Simulation summary

| Compound | Symmetry | Case | Method | Remark | Result | experimental value |
|---|---|---|---|---|---|---|
| K4FeCrO8 | P21/m | - | r2SCAN+U | the magnetic order is undecided | largest atomic moment 1.42 μB; magnetisation 0.00 T; lead of parallel spins over the best other order 0.0 meV per magnetic atom | - |
| TlHg₂TaO₆ | R-3 | (0001) slab, another cut | r2SCAN+rVV10 | may be polar | surface energy 1.34 J/m² | - |
| Rb₂LiLuCl₆ | I4/m | - | r2SCAN+rVV10 | - | energy of formation -2.46 eV per atom | - |
| NdIrSi | I41md | - | DFT-r2SCAN | - | density 9.63 g/cm³; energy above competing phases 39 meV/atom; states at Fermi level 0.41 per eV per atom | - |
| Th₂Ga₃ | Cmcm | - | DFT-PBE | - | net moment 0.00 μB per atom | - |
| Be₂ThN₂ | P-3m1 | (01-11) slab | DFT-r2SCAN | - | surface energy 1.02 J/m² | - |
| Pb₂InI₅ | I4/mcm | - | r2SCAN+rVV10 | - | density 6.53 g/cm³; energy above competing phases 16 meV/atom; cohesive energy 2.68 eV/atom | - |
| Lu2O2(SO4) | C2/c | - | DFT-HSE06 | - | calculated band gap 7.27 eV | - |
| ZrTaC₂ | R-3m | He at an interstitial site | DFT-r2SCAN | - | binding energy of one added He atom -4.68 eV; volume that one added He atom takes up 5.1 Å³; change of the cell's net moment with one He atom added 0.00 μB | - |
| bcc La | - | no spin | DFT-r2SCAN | - | volume 38.3 Å³ per atom | La (Fm-3m): volume = 37.30 Å³/atom (diffraction) |
| CsPt₂P₂ | I4/mmm | (103) slab | DFT-PBE | - | surface energy 0.10 J/m² | - |
| KCuH₂ | I-42d | - | DFT-HSE06 | - | calculated least direct gap 3.92 eV; density 3.16 g/cm³; energy above competing phases 46 meV/atom | - |
| Ba₃O(CO₄) | Pnma | - | DD-r2SCANH with spin-orbit coupling | - | calculated band gap 6.39 eV | - |
| NaVO₂(OH)₂ | Pnma | - | DFT-r2SCAN | - | volume 12.4 Å³ per atom | - |
| gamma-TiAl | P4/mmm | interstitial He | DFT-r2SCAN | - | binding energy of one added He atom -3.55 eV; volume that one added He atom takes up 8.7 Å³; change of the cell's net moment with one He atom added 0.73 μB | - |
| SrHgO₂ | R-3m | - | r2SCAN with spin-orbit coupling | - | spin splitting at the valence edge in r2SCAN 0.000 meV; Rashba coefficient of the valence edge in r2SCAN 0.00 eV Å; spin splitting at the conduction edge in r2SCAN 0.000 meV; Rashba coefficient of the conduction edge in r2SCAN 0.00 eV Å; valley splitting of the valence edge in r2SCAN 0.000 meV | - |
| CeHTe | P6₃/mmc | - | r2SCAN+rVV10 | - | volume 21.8 Å³ per atom | - |
| YRhZn | Pnma | (100) slab | r2SCAN+rVV10 | - | surface energy 1.63 J/m² | - |
| DyNiOsSi2 | P4/nmm | - | DFT-r2SCAN | - | volume 15.8 Å³ per atom | - |
| ZnCr₂O₇ | C2/c | - | r2SCAN+U | - | density 3.27 g/cm³; energy above competing phases 47 meV/atom | - |
| MnP-type NiSi | Pnma | - | DFT-r2SCAN | - | net moment 0.00 μB per atom | - |
| LiAsTeO₆ | P312 | - | r2SCAN+rVV10, averaged at 300 K | - | mean hole mass 4.20 mₑ | - |
| ThRu3Si2 | P6/mmm | compare: mixture | DFT (LDA) | - | volume in LDA 15.79 Å³ per atom; formation energy in LDA -0.743 eV per atom | - |
| Hf₂Pb | P4/nmm | - | r2SCAN+rVV10 | - | largest atomic moment 0.13 μB; magnetisation 0.06 T; size of the spin polarisation at Fermi level 5 %; lead of parallel spins over the best other order 3 meV per magnetic atom | - |